Compound	Symmetry	Case	experiment	Functional	Result
Ba₂Cd(BO₃)₂	C2/m, #12	-	-	r²SCAN	cell volume per atom 14 Å3/atom
LaTh₄Ni₄	Immm, #71	-	-	r²SCAN	ΔH_f -0.3 eV atom⁻¹
Li₂MgF₄	Pbam, #55	-	-	r²SCAN	cell volume per atom 10 Å3/atom
PbHfO3	R3c	-	-	GGA-PBEsol	net magnetization 0.0 μB per atom
TaNbTc2	Fm-3m	-	-	r²SCAN	r2SCAN electron-phonon resistivity at 300 K in the lowest-resistivity direction 4.44 μΩ-cm; resistivity anisotropy ρ_max/ρ_min (r2SCAN) 1; phonon contribution to the resistivity at 77 K (Ziman formula, r2SCAN meta-GGA) 0.50 μΩ-cm; r2SCAN relative temperature coefficient of the electron-phonon resistivity, d(ln ρ)/dT, at 300 K 0.381 % per K; Drude momentum relaxation time at T = 300 K calculated with r²SCAN 34.3 fs; r2SCAN plasma frequency 5.67 eV
Ba₂PbZrO₆	P4/mbm, #127	start: r²SCAN	-	G₀W₀@r2SCAN	smallest direct quasiparticle gap from G0W0 on top of r2SCAN 2.11 eV; G₀W₀/r²SCAN gap difference E_g(direct) − E_g(fundamental) 0.00 eV
Sn5S2Br6	C2/m	-	-	r2SCAN+rVV10	ΔH_f -0.7 eV atom⁻¹
YbCoIn₅	P4/mmm, #123	-	-	GGA-PBEsol	phonon-limited (1/ρ)(dρ/dT) at T = 300 K 0.35 % per K
KCuP2Se5	P21/c	-	-	r2SCAN+rVV10	average effective mass of the heavier carrier 2.69 m₀
Si₂OI₂	C2/m, #12	start: r²SCAN	-	GW (G₀W₀@r2SCAN)	calculated band gap E_g 2.0 eV
RhTeCl	Pmmn, #59	-	RhTeCl (Cm): band gap 0.7 eV (295 K, transmission EELS onset)	r2SCAN+rVV10	calculated band gap E_g 0.0 eV
CaMgZnP₂	P3m1, #156	-	-	HSE	cell volume per atom 20 Å3/atom